SrFeO2 (P4/mmm) | DFT-PBEsol | electronic density of states at the Fermi level N(E$_F$): 0.815 states/eV per atom | mean carrier speed at the Fermi energy: 1.770 10⁵ m/s | spin polarization near the Fermi level: -99.43 % | largest single-site spin moment (m$_{max}$): 3.474 μB; vs observed: ordered moment = 3.6 μB (for Fe, 10 K, neutron powder diffraction)
C$_3$NbTa$_2$ (P$\bar{3}$m1) | DFT (LDA) | electronic density of states at the Fermi level N(E$_F$): 0.290 states/eV per atom
NaCl-type cadmium telluride, (001) biaxial strain, ε = +1% | DFT-PBEsol (remark: doubtful) | electronic density of states at the Fermi level N(E$_F$): 0.494 states/eV per atom
tetragonal tungsten disilicide (I4/mmm) | DFT-PBEsol | electronic density of states at the Fermi level N(E$_F$): 0.075 states/eV per atom